Calculated properties

With GGA-PBE, we obtain for rhombohedral ScBiFe₂O₆ (R3) a calculated bandgap energy of 1.08 eV.

Calculations on rhombohedral Hf₃N₂ (R3m) with r2SCAN+rVV10 yield a density of electronic states g(E) within roughly 0.2 eV on either side of the Fermi level of 0.518 states/eV per atom.

With PBE+D3(BJ), we obtain for monoclinic ordered Sb₂Se₀.₅Te₂.₅ (Cm) (at 4 GPa) a volume per atom of 27.4 Å^3/atom.

With GGA-PBE, we obtain for half-Heusler YPdBi a B0 of 78 GPa.

Calculations on trigonal ordered Si₀.₅Sn₀.₂₅Ge₀.₂₅ (P31m) (-2% biaxial strain in the (0001) plane) with GFN1-xTB (tight binding) yield an elastic strain energy of 8.944 meV/atom and an average in-plane stress (σxx + σyy)/2 (tensile > 0) of -2.939 GPa.

With GGA-PBE, we obtain for Ta2S5 (Pmmn) an enthalpy of formation of -0.73 eV/atom.

Calculations on FeCoNi2 (Pmma) with GGA-PBEsol yield an enthalpy of formation of -0.06 eV/atom.

With GGA-PBEsol, we obtain for hexagonal SbPbS₂ (P6₃/mmc) an enthalpy of formation of -0.10 eV/atom.

With LDA, we obtain for B2 MnZn a volume per atom of 12.2 Å^3/atom. In experiments on MnZn (Pm-3m), the volume is 14.47 Å³/atom (diffraction).

Calculations on cubic MgAgAuSn (F4̄3m) with PET-OMAD-S (machine-learned potential) yield a lowest optical phonon frequency at Γ (imaginary shown as negative) of 63.34 cm⁻¹.

Calculations on orthorhombic ordered Sn₀.₅Si₀.₅SeF (Pmn2₁) with rev-vdW-DF2 yield a hole effective mass (harmonic mean over directions) of 1.162 m₀.

Calculations on Al2TeSe (P3m1) with PBE0@PBE yield a calculated smallest valence-to-conduction band gap at the same k-point of 2.762 eV.

With CHGNet 0.3.0 (machine-learned potential), we obtain for orthorhombic TiNiSi (Pnma) (+2% biaxial strain in the (001) plane, other dimensions held) an elastic strain energy of 8.961 meV/atom and an average in-plane stress (σxx + σyy)/2 (tensile > 0) of 5.476 GPa.

Calculations on rhombohedral CsGa₇ (R3̄m) with WC yield a density of electronic states g(E) within roughly 0.4 eV on either side of the Fermi level of 0.197 states/eV per atom.

Calculations on rhombohedral YAlSe₃ (R3̄c) with GGA-PBEsol (remark: doubtful) yield a mean electronic dielectric constant ε∞ of 10.63 and a long-wavelength refractive index n∞ averaged over polarisation directions of 3.261.

Calculations on D022 TiAl3 (I4/mmm) with LDA yield a density of electronic states g(E) within roughly 0.2 eV on either side of the Fermi level of 0.428 states/eV per atom.